Calculated properties

GGA-PBEsol run on ZrHfSrBaO6 [Pmmm], uniaxial [001] strain of +0.5% finished: a-axis length = 4.139 angstrom, lattice parameter b = 5.848 angstrom, length of lattice vector c = 5.891 angstrom, density ρ = 6.878 g/cm^3, avg. NN distance r_NN = 2.239 angstrom, min. O–1NN distance = 2.069 angstrom
GGA-PBEsol run on TaAgP2 [R-3m], P = 10 GPa finished: a-axis length = 3.043 angstrom, length of lattice vector c = 22.84 angstrom, density ρ = 9.537 g/cm^3, avg. NN distance r_NN = 2.541 angstrom, min. P–1NN distance = 2.490 angstrom, maximum first-shell P–neighbour separation r_max = 3.043 angstrom
GGA-PBE run on Fe4YP2 [P4_2/mnm] finished: a-axis length = 7.018 angstrom, length of lattice vector c = 3.608 angstrom
GGA-PBEsol run on SnGe7Si4 [P3m1], +3% (0001) biaxial strain finished: a-axis length = 4.113 angstrom, length of lattice vector c = 19.61 angstrom, density ρ = 4.274 g/cm^3, avg. NN distance r_NN = 2.462 angstrom, min. Ge–1NN distance = 2.415 angstrom, maximum first-shell Ge–neighbour separation r_max = 2.507 angstrom
r²SCAN run on ZrSn2SiGe4 [Pm] finished: a-axis length = 7.078 angstrom, lattice parameter b = 4.196 angstrom, length of lattice vector c = 7.330 angstrom, density ρ = 4.938 g/cm^3, avg. NN distance r_NN = 2.547 angstrom
GGA-PBE run on cubic barium zirconium oxide, uniaxial [111] strain of -1% finished: a-axis length = 4.229 angstrom, density ρ = 6.071 g/cm^3, avg. NN distance r_NN = 2.287 angstrom, min. Ba–1NN distance = 2.978 angstrom, maximum first-shell Ba–neighbour separation r_max = 3.003 angstrom, ⟨ε_⊥⟩ = 0.263 %; vs experimental value: unstrained BaZrO3 (cubic, Pm-3m): a = 4.185 Å; unstrained BaZrO3 (perovskite type, Pm-3m): density = 6.232 g/cm³ (X-ray cell volume)
GGA-PBEsol run on β-stannous sulfide finished: a-axis length = 4.035 angstrom, lattice parameter b = 11.28 angstrom, length of lattice vector c = 4.034 angstrom, density ρ = 5.455 g/cm^3, avg. NN distance r_NN = 2.589 angstrom, min. Sn–1NN distance = 2.589 angstrom; vs experimental value: SnS (orthorhombic, Pnma): density = 5.2 g/cm³
GGA-PBEsol run on zirconium titanate (ZrTiO4) [C2/m], +1.5% (010) biaxial strain finished: a-axis length = 12.89 angstrom, lattice parameter b = 3.820 angstrom, length of lattice vector c = 6.865 angstrom, density ρ = 4.173 g/cm^3, avg. NN distance r_NN = 1.909 angstrom, min. O–1NN distance = 1.758 angstrom; vs experimental value: unstrained ZrTiO4 (orthorhombic, Pbcn): density = 5.06 g/cm³
LDA run on Ta3B2Si [P-3m1], +1.6% uniaxial strain along [0001] finished: a-axis length = 3.222 angstrom, length of lattice vector c = 8.879 angstrom, density ρ = 12.32 g/cm^3, avg. NN distance r_NN = 2.303 angstrom, min. Ta–1NN distance = 2.218 angstrom, maximum first-shell Ta–neighbour separation r_max = 2.288 angstrom
GGA-PBE run on NbCu2KSe4 [Ama2], P = 2 GPa finished: a-axis length = 7.572 angstrom, lattice parameter b = 18.55 angstrom, length of lattice vector c = 5.641 angstrom, density ρ = 4.820 g/cm^3, avg. NN distance r_NN = 2.537 angstrom, min. Cu–1NN distance = 2.426 angstrom; vs experimental value: NbCu2KSe4 (Ama2): a = 7.645, b = 18.791, c = 5.663 Å (single crystal, 106 K, single-crystal X-ray diffraction, on the paper's own axes)
GGA-PBE run on PbLa4Sb2 [I-42d], +2.4% (001) biaxial strain finished: a-axis length = 10.01 angstrom, length of lattice vector c = 9.639 angstrom, density ρ = 6.921 g/cm^3, avg. NN distance r_NN = 3.243 angstrom, min. La–1NN distance = 3.224 angstrom, maximum first-shell La–neighbour separation r_max = 3.906 angstrom
LDA run on Hf2AlTiC4 [Pmmm], +1% uniaxial strain along [100] finished: a-axis length = 3.187 angstrom, lattice parameter b = 4.389 angstrom, length of lattice vector c = 6.318 angstrom, density ρ = 9.017 g/cm^3, avg. NN distance r_NN = 2.195 angstrom, min. Hf–1NN distance = 2.196 angstrom